At the GGA-PBE level, Sr$_3$CuFe$_2$O$_6$ (P4/mmm) shows a lattice constant a of 3.944 Å, a lattice constant c of 10.63 Å, a density of 5.367 g/cm³ and a mean distance to the nearest neighbour of 2.131 Å. At the GGA-PBEsol level, Cd$_7$ZnS$_4$Te$_4$ (R3m) (+2% axial strain in the [0001] direction) shows a lattice constant a of 4.280 Å, a lattice constant c of 86.96 Å, a density of 5.384 g/cm³, a mean distance to the nearest neighbour of 2.599 Å, a shortest distance from Zn to its first shell of neighbours of 2.326 Å and a longest distance from Zn to its first shell of neighbours of 2.540 Å. According to r2SCAN+D3(BJ), Mo$_2$SSe$_3$ (P3m1) (biaxially strained by +1% in the (0001) plane) has a lattice constant a of 3.300 Å, a lattice constant c of 12.78 Å, a density of 6.352 g/cm³, a mean distance to the nearest neighbour of 2.493 Å, a shortest distance from S to its first shell of neighbours of 2.424 Å and a longest distance from S to its first shell of neighbours of 2.424 Å. At the GGA-PBEsol level, NiZnSn$_2$ (P$\bar{3}$m1) (biaxially strained by -1.5% in the (11$\bar{2}$0) plane) shows a lattice constant a of 4.132 Å, a lattice constant c of 4.904 Å, a density of 8.161 g/cm³, a mean distance to the nearest neighbour of 2.528 Å, a shortest distance from Zn to its first shell of neighbours of 2.452 Å and a longest distance from Zn to its first shell of neighbours of 2.796 Å. At the r²SCAN level, a freestanding sheet of In4TeSeS2 (uniaxial ΔL/L0 = +2% along the in-plane direction orthogonal to a shortest lattice vector) shows a lattice constant a of 4.019 Å, a lattice constant b of 7.092 Å, a mean distance to the nearest neighbour of 2.598 Å, a height between the outermost atoms of 5.552 Å, a shortest distance from Te to its first shell of neighbours of 2.814 Å and a longest distance from Te to its first shell of neighbours of 2.835 Å. Experimentally, unstrained RuO2 (rutile, P42/mnm) has a density of 6.97 g/cm³. Experimentally, unstrained RuO2 (tetragonal, P42/mnm) has a = 4.491, c = 3.106 Å (298 K). According to r²SCAN, rutile RuO$_2$ (biaxially strained by -1.2% in the (001) plane) has a lattice constant a of 4.428 Å, a lattice constant c of 3.140 Å, a density of 7.176 g/cm³, a mean distance to the nearest neighbour of 1.920 Å, a shortest distance from O to its first shell of neighbours of 1.920 Å and a longest distance from O to its first shell of neighbours of 1.983 Å. At the PBE+U level, SrMn$_2$P$_2$O$_8$ (P$\bar{3}$) shows a lattice constant a of 5.337 Å and a lattice constant c of 8.155 Å. Experiment gives BePbF4 (Pnma) a = 8.435, b = 5.341, c = 6.875 Å (diffraction, on the paper's own axes). At the rev-vdW-DF2 level, BePbF$_4$ (Pnma) shows a lattice constant a of 8.953 Å, a lattice constant b of 5.366 Å, a lattice constant c of 7.234 Å, a density of 5.586 g/cm³ and a mean distance to the nearest neighbour of 1.685 Å. Measurements on BiSI (Pnma) find a = 8.46, b = 4.14, c = 10.15 Å (diffraction, on the paper's own axes). Measurements on unstrained BiSI (paraelectric phase I, Pnma) find a density of 6.6 g/cm³. According to r2SCAN+D3(BJ), demicheleite-(I) (BiSI) (Pnma) (-1.5% axial strain in the [100] direction) has a lattice constant a of 8.475 Å, a lattice constant b of 4.178 Å, a lattice constant c of 10.45 Å, a density of 6.605 g/cm³, a mean distance to the nearest neighbour of 2.801 Å and a shortest distance from S to its first shell of neighbours of 2.595 Å. At the GGA-PBE level, Dy$_4$Zr$_5$Ni$_2$As$_4$ (P4/mbm) shows a lattice constant a of 12.68 Å and a lattice constant c of 3.873 Å. According to PBE+D3(BJ), Mg$_2$Br$_3$I (P3m1) (+3% axial strain in the [11$\bar{2}$0] direction) has a lattice constant a of 3.909 Å, a lattice constant c of 12.70 Å, a density of 4.030 g/cm³, a mean distance to the nearest neighbour of 2.701 Å, a shortest distance from I to its first shell of neighbours of 2.848 Å and a longest distance from I to its first shell of neighbours of 2.881 Å. According to r²SCAN, HgPbO$_3$ (R32) (biaxially strained by -1% in the (0001) plane) has a lattice constant a of 5.783 Å, a lattice constant c of 15.06 Å, a density of 10.41 g/cm³, a mean distance to the nearest neighbour of 2.204 Å, a shortest distance from Hg to its first shell of neighbours of 2.248 Å and a longest distance from Hg to its first shell of neighbours of 2.248 Å. At the GGA-PBEsol level, Co$_5$PdNi$_4$ (P3m1) (biaxially strained by -0.75% in the (0001) plane) shows a lattice constant a of 2.484 Å, a lattice constant c of 20.19 Å, a density of 9.788 g/cm³, a mean distance to the nearest neighbour of 2.432 Å, a shortest distance from Ni to its first shell of neighbours of 2.421 Å and a longest distance from Ni to its first shell of neighbours of 2.651 Å. At the GGA-PBEsol level, TiIr$_3$O$_8$ (C2/m) shows a lattice constant a of 9.023 Å, a lattice constant b of 6.184 Å, a lattice constant c of 4.524 Å, a density of 9.899 g/cm³, a mean distance to the nearest neighbour of 1.955 Å and a β of the conventional cell of 90.34 °. When Au2O3 (Fdd2) is measured, a = 10.52, b = 12.827, c = 3.838 Å (diffraction, on the paper's own axes). When Au2O3 (Fdd2) at ambient pressure is measured, the density is 10.61 g/cm³. According to GGA-PBEsol, Au$_2$O$_3$ (Fdd2) (6 GPa) has a lattice constant a of 10.46 Å, a lattice constant b of 12.74 Å, a lattice constant c of 3.718 Å, a density of 11.85 g/cm³, a mean distance to the nearest neighbour of 1.970 Å and a shortest distance from O to its first shell of neighbours of 1.953 Å. At the GGA-PBEsol level, InGa$_2$AlO$_6$ (R3) (R3 configuration, 100% heteroatomic pairs) shows a lattice constant a of 5.079 Å, a lattice constant c of 13.64 Å, a density of 6.169 g/cm³ and a mean distance to the nearest neighbour of 1.937 Å. At the GGA-PBEsol level, Ta$_2$WMo$_2$ (Fmmm) (biaxially strained by -1.5% in the (001) plane) shows a lattice constant a of 3.127 Å, a lattice constant b of 4.498 Å, a lattice constant c of 22.76 Å, a density of 15.30 g/cm³, a mean distance to the nearest neighbour of 2.713 Å and a shortest distance from W to its first shell of neighbours of 2.696 Å. At the GGA-PBEsol level, Hg$_3$Zn$_2$SeTe$_4$ (R3m) shows a lattice constant a of 4.420 Å, a lattice constant c of 54.38 Å, a density of 7.157 g/cm³, a mean distance to the nearest neighbour of 2.675 Å, a shortest distance from Te to its first shell of neighbours of 2.619 Å and a longest distance from Te to its first shell of neighbours of 2.790 Å. According to rev-vdW-DF2, Ge$_4$SSe$_3$ (Pm) (-2.25% axial strain in the [010] direction) has a lattice constant a of 4.470 Å, a lattice constant b of 3.753 Å, a lattice constant c of 10.87 Å, a density of 5.097 g/cm³, a mean distance to the nearest neighbour of 2.533 Å and a shortest distance from Ge to its first shell of neighbours of 2.447 Å. Measurements on YF3 (Pnma) at ambient pressure find a density of 5.07 g/cm³. At the GGA-PBEsol level, YF$_3$ (P$\bar{3}$m1) (12 GPa) shows a lattice constant a of 3.749 Å, a lattice constant c of 4.211 Å, a density of 4.726 g/cm³, a mean distance to the nearest neighbour of 2.174 Å and a mean distance from the Y site to its 8 nearest neighbours of 2.208 Å. According to GGA-PBE, HfZrNb2N4 (Pmmm) (+2.25% biaxial strain in the (100) plane) has a lattice constant a of 3.114 Å, a lattice constant b of 4.595 Å, a lattice constant c of 6.507 Å, a density of 9.121 g/cm³, a mean distance to the nearest neighbour of 2.243 Å and a shortest distance from Zr to its first shell of neighbours of 2.280 Å. According to GGA-PBE, RbCuTe (P4/nmm) (biaxially strained by +0.5% in the (001) plane) has a lattice constant a of 4.746 Å, a lattice constant c of 8.107 Å, a density of 5.032 g/cm³, a mean distance to the nearest neighbour of 3.030 Å, a shortest distance from Cu to its first shell of neighbours of 2.759 Å and a longest distance from Cu to its first shell of neighbours of 2.759 Å. At the GGA-PBEsol level, Ag$_2$NiSn (P4/nmm) (biaxially strained by -1.5% in the (001) plane) shows a lattice constant a of 4.127 Å, a lattice constant c of 7.534 Å, a density of 10.17 g/cm³, a mean distance to the nearest neighbour of 2.695 Å, a shortest distance from Ag to its first shell of neighbours of 2.701 Å and a longest distance from Ag to its first shell of neighbours of 3.315 Å. At the rev-vdW-DF2 level, CuTlAsCl (P3m1) (at 2 GPa) shows a lattice constant a of 4.010 Å, a lattice constant c of 7.244 Å, a density of 6.228 g/cm³, a mean distance to the nearest neighbour of 2.503 Å and a mean distance from the Cu site to its 3 nearest neighbours of 2.319 Å.